According to DFT-PBE, a 2D sheet of zirconium titanium sulfide (ZrTiS6) (+3% in-plane biaxial strain) (remark: doubtful) has an ionization potential of 5.80 eV.

At the DFT-PBE level, trigonal In3PAs2 (space group P3m1, No. 156) ([0001] axis strained uniaxially by +1%) shows a volume of 28.7 Å³ per atom.

According to rev-vdW-DF2, orthorhombic tantalum niobium molybdenum sulfide (TaNbMo2S8) (space group Imm2, No. 44) (+2% (010) biaxial strain) has a volume of 19.2 Å³ per atom.

According to GFN1-xTB (tight binding), hexagonal tungsten sulfide (WS2) (space group P6_3/mmc, No. 194) ([11-20] axis strained uniaxially by +1.2%) has a hole mass (harmonic mean over directions) of 0.624 m_e, an energy relative to the unstrained cell of 1.437 meV/atom and a uniaxial stress, positive in tension of 2.213 GPa. Experiment gives WS2 (single-layer 2H, P63/mmc) a hole mass of 0.45 m_e (monolayer, doped, 85 K, ARPES).

According to vdW-DF-cx, a 2D sheet of Mo2S3Se (+1% in-plane biaxial strain) (remark: doubtful) has a hole mass (harmonic mean over directions) of 0.599 m_e.

According to LDA (VWN), wurtzite CdSe (space group P63mc) (remark: doubtful: the gap is so narrow that the bands may be inverted) has a hole mass (harmonic mean over directions) of 0.110 m_e. In the lab, it shows a hole mass of 0.6 m_e.

According to TPSS, full-Heusler FeCo2In ([111] axis strained uniaxially by +2%) (remark: doubtful) has a density of states within about 0.2 eV of the Fermi level of 0.326 states/eV per atom and a spin polarisation near the Fermi level of 25.11 %.

At the LAK level, Ru6GeAs (space group R-3m) shows a density of states within about 0.2 eV of the Fermi level of 1.125 states/eV per atom.

According to RPBE, rhombohedral intermetallic Au4Cu (space group R-3m, No. 166) has an energy of formation of 0.00 eV per atom.

According to DFT-PBE, rhombohedral GeSiC2 (space group R3m, No. 160) has a volume of 11.3 Å³ per atom.

At the PET-MAD-S 1.6 (machine-learned potential) level, tetragonal tin titanium oxide (SnTiO4) (space group I4_1/amd, No. 141) shows a volume of 12.1 Å³ per atom.

According to DFT-PBE, rhombohedral cesium oxide (Cs2O) (space group R-3m, No. 166) (-3% (0001) biaxial strain) has a calculated band gap of 0.65 eV. As measured, Cs2O (R-3m) has a band gap of 2.0 eV (n-type).

At the PET-OMAD-S (machine-learned potential) level, tetragonal intermetallic TiTaW2Mo4 (space group P4/mmm, No. 123) shows a lowest optical phonon at the zone centre (negative if imaginary) of 115.8 cm⁻¹.

At the DFT-PBE level, InCu2 (space group P6/mmm) shows a calculated band gap of 0.00 eV.

At the DFT-PBE level, trigonal TiSiC2 (space group P3m1, No. 156) (+1% (0001) biaxial strain) shows a strain normal to the (0001) plane of -1.161 %.

According to rev-vdW-DF2, tetragonal intermetallic PtNi2 (space group I4/mmm, No. 139) has a density of states within about 0.2 eV of the Fermi level of 1.592 states/eV per atom, a spin polarisation near the Fermi level of -65.35 % and a largest spin moment on one atom of 0.668 μB.

According to PET-OMAD-S (machine-learned potential), hexagonal molybdenum nitride (MoN) (space group P6_3mc, No. 186) has a volume of 11.5 Å³ per atom.

According to DFT-PBE, cubic BAs (space group Fm-3m, No. 225) has an energy of formation of 0.87 eV per atom.

At the DFT-r2SCAN level, cubic magnesium cadmium indium telluride (MgCdIn4Te8) (space group F-43m, No. 216) shows an energy of formation of -0.49 eV per atom.

According to DFT (LDA), Ag3SBr (space group R3) (remark: without LO-TO splitting) has a top optical phonon of 280 cm⁻¹.

At the DFT-PBE level, hexagonal intermetallic Ag3Bi (space group P-6m2, No. 187) (remark: doubtful: it includes the strain energy of another functional's geometry) shows an energy relative to the Pm-3m structure of 96.95 meV/atom.

According to DFT-r2SCAN, tetragonal barium iron niobium oxide (Ba2FeNbO6) (space group P4/mmm, No. 123) (ordering with P4/mmm symmetry, 67% of pairs unlike) has a net moment of 0.50 μB per atom.

According to GW (G₀W₀@PBE), trigonal Ga3P2As (space group P3m1, No. 156) has a calculated band gap of 1.78 eV.

According to PBE0, cubic strontium titanium tin oxide (Sr2TiSnO6) (space group Fm-3m, No. 225) has a calculated smallest direct gap of 5.458 eV.